{"formula": "Mo6C5", "sg": "C2/m, #12", "xc": "SevenNet-l3i5 (machine-learned potential)", "volume per atom [Å3/atom]": 11}
{"formula": "In3AsP2", "sg": "Cc", "xc": "DFT-r2SCAN", "volume per atom [Å3/atom]": 27}
{"formula": "Ge2STe", "sg": "Cm, #8", "xc": "DFT-PBE", "volume per atom [Å3/atom]": 25}
{"formula": "WMoSe4", "sg": "P-6m2, #187", "xc": "GFN1-xTB (tight binding)", "volume per atom [Å3/atom]": 19}
{"formula": "rock salt BaO", "sg": "Fm-3m, #225", "xc": "rigid-ion Morse (force field)", "volume per atom [Å3/atom]": 21}
{"formula": "FeAs2", "sg": "Pnnm", "xc": "DFT-PBE", "volume per atom [Å3/atom]": 15, "experiment": "volume 15.24 Å³/atom (diffraction)"}
{"formula": "Nb4V2C3N3", "sg": "C2/m", "xc": "DFT-PBEsol", "volume per atom [Å3/atom]": 10}
{"formula": "orthorhombic NiGe", "xc": "DFT-PBEsol", "volume per atom [Å3/atom]": 13, "experiment": "volume 13.40 Å³/atom (diffraction)"}
{"formula": "α-PbO2-type SnO2", "sg": "Pbcn", "xc": "DFT-PBEsol", "volume per atom [Å3/atom]": 12, "experiment": "SnO2 (P42/mnm): volume 11.92 Å³/atom (diffraction)"}
{"formula": "Ba2HfZrO6", "sg": "P4/mmm", "xc": "DFT-PBEsol", "volume per atom [Å3/atom]": 14}
{"formula": "Fe6AlInC2", "sg": "Fm-3m, #225", "xc": "DFT-r2SCAN", "remark": "doubtful", "volume per atom [Å3/atom]": 11}
{"formula": "ScInN2", "sg": "P4/mmm, #123", "xc": "DFT-PBE", "volume per atom [Å3/atom]": 12}
{"formula": "Sn2GeSeTe2", "sg": "P21/m, #11", "xc": "DFT-PBE", "volume per atom [Å3/atom]": 29}
{"formula": "PbSi3GeC5", "sg": "R3m, #160", "xc": "GFN1-xTB (tight binding)", "volume per atom [Å3/atom]": 13}
{"formula": "V3S4", "sg": "P63/m, #176", "xc": "DFT-PBEsol", "volume per atom [Å3/atom]": 16, "experiment": "volume 16.89 Å³/atom (100 K, diffraction)"}
{"formula": "CuInO2", "sg": "P3m1, #156", "xc": "MACE-MPA-0 (machine-learned potential)", "volume per atom [Å3/atom]": 15, "experiment": "CuInO2 (R-3m): volume 13.60 Å³/atom (diffraction)"}